Computed values

formula & symmetry & measured & functional & remark & result \\
\hline
Mg2GeO4 & Fd-3m & Mg2GeO4 (spinel, Fd-3m): optical gap = 5.1 eV (film, spectroscopic ellipsometry) & HSE06 & - & calculated direct band gap 5.22 eV; calculated SOC-corrected band gap 5.21 eV \\
Bi₂BrO₄Tm & P4/mmm & - & HSE06 & 4f levels left out & calculated direct band gap 2.85 eV; calculated SOC-corrected band gap 2.19 eV \\
CdMg₃S₄ & Pmn2₁ & - & HSE06 & - & calculated direct band gap 3.88 eV; calculated SOC-corrected band gap 3.86 eV \\
AgBiPtS₂ & Cmc2₁ & - & HSE06 & - & calculated direct band gap 0.76 eV; calculated SOC-corrected band gap 0.16 eV \\
CaSi2B2O8 & Pnma & - & HSE06 & - & calculated direct band gap 7.68 eV \\
Al₂MgO₄ spinel & Fd-3m & - & HSE06 & - & calculated direct band gap 7.19 eV \\
La₃LuSe₆ & Pnnm & band gap = 1.26 eV (powder, diffuse reflectance) & HSE06 & - & calculated direct band gap 1.07 eV; calculated SOC-corrected band gap 0.98 eV \\
GeO₆TeZn & P312 & - & HSE06 & - & calculated direct band gap 4.12 eV; calculated SOC-corrected band gap 3.97 eV \\
Sr3Co(CN)3 & P63/m & - & HSE06 & - & calculated direct band gap 2.03 eV; calculated SOC-corrected band gap 1.68 eV \\
Ba3SiO5 & I4/mcm & - & HSE06 & - & calculated direct band gap 5.04 eV; calculated SOC-corrected band gap 4.98 eV \\
CrMgO₄ & C2/m & - & HSE06 & - & calculated direct band gap 3.94 eV; density ρ 3.13 g/cm³; ΔE vs. competing phases 18 meV atom⁻¹ \\
In2TeSe2 & I41md & - & r2SCANh & - & calculated direct band gap 2.33 eV; density ρ 4.86 g/cm³; ΔE vs. competing phases -9 meV atom⁻¹ \\